Computed values

tetragonal GeSi5N8 (space group I-4), Al on the Si site (site 2 of 2), sublattice concentration 1/20
functional: PBE
theoretical maximum gap around the Fermi energy: 3.316 eV
theoretical gap between the highest occupied and lowest unoccupied levels: 0.000 eV

orthorhombic Mg3ZnO4 (space group Pmm2), N on the O site (site 4 of 4), sublattice concentration 1/16
functional: HSE06
theoretical maximum gap around the Fermi energy: 3.111 eV
theoretical gap between the highest occupied and lowest unoccupied levels: 0.000 eV

monoclinic MgZn5O6 (space group Cm), neutral O vacancy (site 6 of 6), 36-site supercell
functional: PBE
theoretical maximum gap around the Fermi energy: 1.663 eV
theoretical gap between the highest occupied and lowest unoccupied levels: 1.663 eV

trigonal WMoSe4 (space group P-3m1)
functional: r2SCAN+D3(BJ)
theoretical maximum gap around the Fermi energy: 0.983 eV
theoretical gap between the highest occupied and lowest unoccupied levels: 0.983 eV
measured: Mo0.5W0.5Se2 (monolayer, P63/mmc): optical gap 1.63 eV (monolayer, 12 K, photoluminescence)

AlCl3, neutral Cl vacancy in a sheet, 32-site supercell
functional: HSE06@PBE
theoretical maximum gap around the Fermi energy: 3.454 eV
theoretical gap between the highest occupied and lowest unoccupied levels: 2.076 eV
net spin magnetic moment per cell: 1 Bohr magnetons
largest single-site spin moment (m_max): 0.094 Bohr magnetons

hexagonal PbBr2 (space group P63mc)
functional: HSE06@PBE
theoretical maximum gap around the Fermi energy: 3.308 eV
theoretical gap between the highest occupied and lowest unoccupied levels: 3.308 eV
measured: PbBr2 (Pnma): band gap 4.1 eV (8 K, two-photon excitation spectroscopy)

hexagonal MgS (space group P63mc)
functional: HSE06@PBE
theoretical maximum gap around the Fermi energy: 4.644 eV
theoretical gap between the highest occupied and lowest unoccupied levels: 4.644 eV

ilmenite-type ZnTiO3 (space group R-3)
functional: PBE0+D3(BJ)
theoretical maximum gap around the Fermi energy: 5.559 eV
theoretical gap between the highest occupied and lowest unoccupied levels: 5.559 eV
measured: band gap 3.06 eV

monoclinic Li4PH (space group C2/c), neutral H vacancy, 24-site supercell
functional: HSE06
theoretical maximum gap around the Fermi energy: 0.515 eV
theoretical gap between the highest occupied and lowest unoccupied levels: 0.515 eV
net spin magnetic moment per cell: 0.999 Bohr magnetons
largest single-site spin moment (m_max): 0.037 Bohr magnetons

triclinic Al5PAs3Sb (space group P1)
functional: rev-vdW-DF2
theoretical maximum gap around the Fermi energy: 0.893 eV
theoretical gap between the highest occupied and lowest unoccupied levels: 0.893 eV

Ga2SeS, neutral S vacancy in a sheet, 36-atom cell
functional: HSE06
remark: doubtful: the k-mesh, or the interpolation on it, may be too coarse
theoretical maximum gap around the Fermi energy: 1.301 eV
theoretical gap between the highest occupied and lowest unoccupied levels: 1.301 eV

Cs2ClBr (space group P4/mmm), O substituting for Cl, 1 in 8
functional: HSE06+D3(BJ)
remark: doubtful
theoretical maximum gap around the Fermi energy: 3.594 eV

triclinic GeSi7 (space group P1), Co on the Si site (site 3 of 7), sublattice concentration 1/28
functional: PBEsol
theoretical maximum gap around the Fermi energy: 0.226 eV
theoretical gap between the highest occupied and lowest unoccupied levels: 0.000 eV

tetragonal KNaLi2Se2 (space group P4mm), ε_biaxial = +1%, strain plane (001)
functional: PBEsol
theoretical maximum gap around the Fermi energy: 2.008 eV
theoretical gap between the highest occupied and lowest unoccupied levels: 2.008 eV

rhombohedral CrCl3 (space group R-3)
functional: mBJ
theoretical maximum gap around the Fermi energy: 3.155 eV
theoretical gap between the highest occupied and lowest unoccupied levels: 3.155 eV
measured: optical gap 1.76 eV (single crystal, low-temperature absorbance)

tetragonal SiS2 (space group I-42d), As on the S site, 6.25% As doping
functional: PBE+D3(BJ)
theoretical maximum gap around the Fermi energy: 1.814 eV

hexagonal Hf2N2S (space group P63/mmc), F on the S site, sublattice concentration 1/6
functional: HSEsol
theoretical maximum gap around the Fermi energy: 1.639 eV
theoretical gap between the highest occupied and lowest unoccupied levels: 0.000 eV

monoclinic InGaPAs (space group Cm)
functional: r2SCANh+D4
theoretical maximum gap around the Fermi energy: 1.053 eV
theoretical gap between the highest occupied and lowest unoccupied levels: 1.053 eV

trigonal Pb3S2Te (space group P-3m1)
functional: HSE06
theoretical maximum gap around the Fermi energy: 0.964 eV
theoretical gap between the highest occupied and lowest unoccupied levels: 0.964 eV

hexagonal In2ScAlO6 (space group P-6m2), neutral In-on-Al antisite defect, 40-site supercell
functional: PBE
theoretical maximum gap around the Fermi energy: 2.107 eV
theoretical gap between the highest occupied and lowest unoccupied levels: 2.107 eV

rhombohedral GaAlO3 (space group R32), neutral Ga vacancy, 40-site supercell
functional: PBE+D3
theoretical maximum gap around the Fermi energy: 3.656 eV
theoretical gap between the highest occupied and lowest unoccupied levels: 0.017 eV
measured: GaAlO3 (alloy, R-3c): band gap 6.45 eV (film, XPS energy-loss onset)

SiGe (space group I212121)
functional: PBEsol
theoretical maximum gap around the Fermi energy: 0.357 eV
theoretical gap between the highest occupied and lowest unoccupied levels: 0.357 eV
measured: Si0.5Ge0.5 (alloy, amorphous): optical gap 1.45 eV (film, hydrogenated a-Si,Ge:H, about 50 at.% Ge, glow discharge, Tauc plot)

Sb2Te3, P substituting for Te (3-fold site) in a sheet, 8.33% P
functional: HSE06
theoretical maximum gap around the Fermi energy: 0.966 eV
theoretical gap between the highest occupied and lowest unoccupied levels: 0.000 eV
net spin magnetic moment per cell: 0.999 Bohr magnetons
largest single-site spin moment (m_max): 0.114 Bohr magnetons

hexagonal Ti3MnO8 (space group P63mc), Sn on the Ti site, sublattice concentration 1/6
functional: PBE+U
theoretical maximum gap around the Fermi energy: 2.183 eV
theoretical gap between the highest occupied and lowest unoccupied levels: 2.183 eV

orthorhombic GeSi3O8 (space group Cmmm), neutral Si vacancy (site 2 of 2), 24-site supercell
functional: PBEsol
remark: doubtful: the moment doesn't fit the electron count, so bands are partly filled on this k-mesh
theoretical maximum gap around the Fermi energy: 3.563 eV
theoretical gap between the highest occupied and lowest unoccupied levels: 0.000 eV

tetragonal MgO (space group P42/mnm), neutral Mg vacancy, 32-site supercell
functional: LDA
theoretical maximum gap around the Fermi energy: 3.344 eV
theoretical gap between the highest occupied and lowest unoccupied levels: 0.000 eV
measured: undoped MgO (rock-salt, Fm-3m): band gap 7.8 eV (approximate)

monoclinic Ga2Al2As3Sb (space group C2), P on the As site (site 1 of 2), sublattice concentration 1/12
functional: HSE06@PBE
theoretical maximum gap around the Fermi energy: 1.523 eV
theoretical gap between the highest occupied and lowest unoccupied levels: 1.523 eV

tetragonal SnGeSi14 (space group P-42m)
functional: r2SCAN
theoretical maximum gap around the Fermi energy: 0.500 eV
theoretical gap between the highest occupied and lowest unoccupied levels: 0.500 eV

monoclinic Mg2GaAl3O8 (space group Cm), neutral O vacancy (site 8 of 8), 28-site supercell
functional: HSE06
theoretical maximum gap around the Fermi energy: 4.314 eV
theoretical gap between the highest occupied and lowest unoccupied levels: 4.314 eV

trigonal W4S5Se3 (space group P3m1)
functional: HSE06
theoretical maximum gap around the Fermi energy: 0.990 eV
theoretical gap between the highest occupied and lowest unoccupied levels: 0.990 eV

trigonal Cs5RbCl6 (space group P-3m1)
functional: HSE06
theoretical maximum gap around the Fermi energy: 6.308 eV
theoretical gap between the highest occupied and lowest unoccupied levels: 6.308 eV

monoclinic NaOH, F on the O site, sublattice concentration 1/8
functional: LDA
theoretical maximum gap around the Fermi energy: 1.650 eV
theoretical gap between the highest occupied and lowest unoccupied levels: 0.000 eV